DFT results

Task: estimate the HSE06+D3(BJ) result for an As-for-Se substitution in BeSe (beryllium selenide) (space group P3̄m1) (1 in 18).
Answer: theoretical widest gap near the Fermi level 3.284 eV and theoretical gap between filled and empty levels 0.000 eV
When undoped BeSe (adamantine, F-43m) is measured, the band gap is 4.3 eV (300 K).

Q: What does DFT-r2SCAN give for a Sn-for-Mo substitution in majindeite (Mg₂Mo₃O₈) (1 in 6) (remark: doubtful: a label or description may not fit the structure that was computed)?
A: The theoretical widest gap near the Fermi level is 0.351 eV and the theoretical gap between filled and empty levels is 0.351 eV.

Task: estimate the HISS result for Cs₃LaI₆ (space group P4₂/m).
Answer: theoretical widest gap near the Fermi level 4.665 eV and theoretical gap between filled and empty levels 4.665 eV

Q: What does TASK give for SiGe (space group P2₁/m)?
A: The theoretical widest gap near the Fermi level is 1.026 eV and the theoretical gap between filled and empty levels is 1.026 eV.
In experiments on Si0.5Ge0.5 (alloy, amorphous), the optical gap is 1.43 eV (film, hydrogenated a-Si,Ge:H, about 50 at.% Ge, magnetron sputtered, Tauc plot).

Q: What does DFT-HSE06 give for a Pb-for-Al substitution in 3R-copper aluminum dioxide (1 in 13)?
A: The theoretical widest gap near the Fermi level is 1.476 eV, the theoretical gap between filled and empty levels is 1.139 eV, the net spin moment of the cell is 1 μB and the largest spin moment on one atom is 0.213 μB.

Task: estimate the DFT-HSE06 result for B₅N₂P₂As (space group I4̄m2).
Answer: theoretical widest gap near the Fermi level 1.075 eV and theoretical gap between filled and empty levels 1.075 eV

Task: estimate the DFT-HSE06 result for Mn₃WO₆ (space group R3̄) (remark: not the ground state).
Answer: theoretical widest gap near the Fermi level 2.709 eV, theoretical gap between filled and empty levels 2.709 eV and largest spin moment on one atom 4.359 μB
In experiments on Mn3WO6 (Ni3TeO6-type, R3), the ordered moment is 4.2 μB (for Mn, 5 K, neutron powder diffraction).

Q: What does DFT-PBEsol give for an Au-for-Hg substitution in Li₂HgSnTe₄ (space group I4̄2m) (1 in 4)?
A: The theoretical widest gap near the Fermi level is 0.367 eV and the theoretical gap between filled and empty levels is 0.000 eV.

Task: estimate the DFT-HSE06 result for neutral interstitial Se in KScSe₂ (space group R3̄m) (28-atom cell).
Answer: theoretical widest gap near the Fermi level 2.533 eV and theoretical gap between filled and empty levels 2.533 eV

Q: What does DFT-HSE06 give for a Ni-for-Fe substitution in HfCrFeAl (space group F4̄3m) (1 in 8) (remark: doubtful)?
A: The theoretical widest gap near the Fermi level is 0.624 eV, the theoretical gap between filled and empty levels is 0.624 eV, the net spin moment of the cell is 26 μB and the largest spin moment on one atom is 3.701 μB.

Task: estimate the DFT-HSE06 result for a neutral Se vacancy defect in KAu₂PSe₄ (space group I222) (32-atom cell).
Answer: theoretical widest gap near the Fermi level 1.824 eV and theoretical gap between filled and empty levels 1.824 eV

Task: estimate the N12 result for a Hg-for-Ag substitution in RaAgSF (space group P4/nmm) (1 in 8) (remark: doubtful: the moment doesn't fit the electron count, so bands are partly filled on this k-mesh).
Answer: theoretical widest gap near the Fermi level 0.786 eV and theoretical gap between filled and empty levels 0.000 eV

Q: What does r2SCAN+D4 give for a Te-for-Po substitution in HgAl₂Po₄ (space group I4̄) (1 in 20)?
A: The theoretical widest gap near the Fermi level is 0.669 eV and the theoretical gap between filled and empty levels is 0.669 eV.

Q: What does DFT-PBEsol give for neutral antisite Cd on the Zn sublattice in Cd₃ZnSTe₃ (space group R3m) (32-atom cell)?
A: The theoretical widest gap near the Fermi level is 0.266 eV and the theoretical gap between filled and empty levels is 0.266 eV.

Task: estimate the DFT-PBEsol result for a neutral O vacancy (site 2 of 4) in La2TaNbO8 (space group C2) (24-atom cell).
Answer: theoretical widest gap near the Fermi level 2.584 eV and theoretical gap between filled and empty levels 0.843 eV

Q: What does MS1 give for neutral antisite Si on the Ge sublattice in Sn₂GeSi (space group I4̄2d) (32-atom cell)?
A: The theoretical widest gap near the Fermi level is 0.350 eV and the theoretical gap between filled and empty levels is 0.350 eV.

Q: What does RS-DDH give for a Se-for-S substitution in GaS (gallium monosulfide) (space group Pnnm) (1 in 16)?
A: The theoretical widest gap near the Fermi level is 2.801 eV and the theoretical gap between filled and empty levels is 2.801 eV.
Measurements on undoped GaS (β) find a band gap of 2.5 eV (indirect).

Task: estimate the DFT-r2SCAN result for RbGeBr2I (space group P21/m).
Answer: theoretical widest gap near the Fermi level 2.894 eV and theoretical gap between filled and empty levels 2.894 eV

Task: estimate the DFT-r2SCAN result for an As-for-Se substitution in Sc₂SSe₂ (space group Immm) (4.17% As).
Answer: theoretical widest gap near the Fermi level 0.559 eV

Task: estimate the DFT-HSE06 result for C substituting for N (site 3 of 7) in Y3Sc4N7 (space group Imm2) (1 in 14).
Answer: theoretical widest gap near the Fermi level 0.513 eV and theoretical gap between filled and empty levels 0.000 eV

Q: What does DFT-HSE06 give for ZnAs₂ (zinc diarsenide) (space group P2₁/c)?
A: The theoretical widest gap near the Fermi level is 0.901 eV and the theoretical gap between filled and empty levels is 0.901 eV.
Experiment gives it a band gap of 0.9 eV (298 K).

Q: What does HSE06+D3(BJ) give for an As-for-S substitution in ZrSn₂S₆ (space group P3̄1m) (1 in 18)?
A: The theoretical widest gap near the Fermi level is 0.988 eV, the theoretical gap between filled and empty levels is 0.988 eV, the net spin moment of the cell is 1 μB and the largest spin moment on one atom is 0.477 μB.

Task: estimate the M11 result for KZrSe₂F (space group P2₁/m).
Answer: theoretical widest gap near the Fermi level 6.768 eV and theoretical gap between filled and empty levels 6.768 eV

Q: What does DFT-r2SCAN give for a Zn-for-Cu substitution in chalcopyrite copper indium ditelluride (1 in 8)?
A: The theoretical widest gap near the Fermi level is 0.345 eV and the theoretical gap between filled and empty levels is 0.000 eV.
In experiments on CuInTe2 (I-42d), the band gap is 0.97 eV (single crystal, 300 K, direct, n-type, In-annealed, optical absorption).